{"compound": "Hf7ZrO16", "space_group": "#1", "method": "HSE", "electronic permittivity": 4.45, "refractive index": 2.11, "birefringence": 0.047, "reflectance below the gap": 0.127, "electronic polarisability [Å³ per formula unit]": 34.2}
{"compound": "Bi3AlS6", "space_group": "Cmc21", "method": "r2SCAN and r2SCAN+rVV10", "electronic permittivity": 10.6, "ionic permittivity": 50.6, "refractive index": 3.25, "birefringence": 0.088, "reflectance below the gap": 0.281, "electronic polarisability [Å³ per formula unit]": 44.3}
{"compound": "Ba2NdSbO6", "space_group": "R-3", "method": "HSE", "electronic permittivity": 3.84, "refractive index": 1.96, "birefringence": 0.014, "reflectance below the gap": 0.105, "electronic polarisability [Å³ per formula unit]": 18.4}
{"compound": "TbFeO3", "space_group": "Pnma", "measured": "electronic permittivity = 4.81 (orthorhombic perovskite, single crystal, along c, 300 K, infrared reflectivity fit)", "method": "PBEsol+U", "electronic permittivity": 6.45, "ionic permittivity": 20.2, "refractive index": 2.54, "birefringence": 0.075, "reflectance below the gap": 0.189, "electronic polarisability [Å³ per formula unit]": 8.64}
{"compound": "Pb2Se5", "space_group": "P1", "method": "r2SCAN and r2SCAN+rVV10", "electronic permittivity": 14.3, "ionic permittivity": 38.1, "refractive index": 3.78, "birefringence": 0.833, "reflectance below the gap": 0.339, "electronic polarisability [Å³ per formula unit]": 37.7}
{"compound": "Na2Cd3(P2O7)2", "space_group": "P-1", "method": "r²SCAN", "electronic permittivity": 2.83, "ionic permittivity": 5.00, "refractive index": 1.68, "birefringence": 0.034, "reflectance below the gap": 0.065, "electronic polarisability [Å³ per formula unit]": 25.5}
{"compound": "MgGaON", "space_group": "Pca21", "method": "HSE", "electronic permittivity": 3.85, "refractive index": 1.96, "birefringence": 0.100, "reflectance below the gap": 0.106, "electronic polarisability [Å³ per formula unit]": 5.45}
{"compound": "Zr2Pt2AlBi", "space_group": "#122", "method": "r²SCAN", "electronic permittivity": 17.3, "ionic permittivity": 4.55, "refractive index": 4.16, "birefringence": 0.019, "reflectance below the gap": 0.375, "electronic polarisability [Å³ per formula unit]": 26.0}
{"compound": "Sc2(HPO3)3", "space_group": "#176", "method": "HSE", "electronic permittivity": 2.51, "refractive index": 1.58, "birefringence": 0.038, "reflectance below the gap": 0.051, "electronic polarisability [Å³ per formula unit]": 18.7}
{"compound": "Y2InSbO7", "space_group": "Imma", "method": "r²SCAN", "electronic permittivity": 4.02, "ionic permittivity": 15.4, "refractive index": 2.00, "birefringence": 0.009, "reflectance below the gap": 0.112, "electronic polarisability [Å³ per formula unit]": 16.9}
{"compound": "PbSO4", "space_group": "#62", "measured": "refractive index = 1.8823 (anglesite, at 589 nm, anisotropic crystal), size of the birefringence = 0.017 (anglesite, at 589 nm, gamma minus alpha)", "method": "HSE", "electronic permittivity": 3.20, "refractive index": 1.79, "birefringence": 0.029, "reflectance below the gap": 0.080, "electronic polarisability [Å³ per formula unit]": 8.84}
{"compound": "K3LaTe2O9", "space_group": "#194", "method": "r²SCAN", "remark": "has imaginary modes", "electronic permittivity": 3.15, "refractive index": 1.77, "birefringence": 0.071, "reflectance below the gap": 0.078, "electronic polarisability [Å³ per formula unit]": 24.1, "highest polar longitudinal frequency [cm-1]": 807}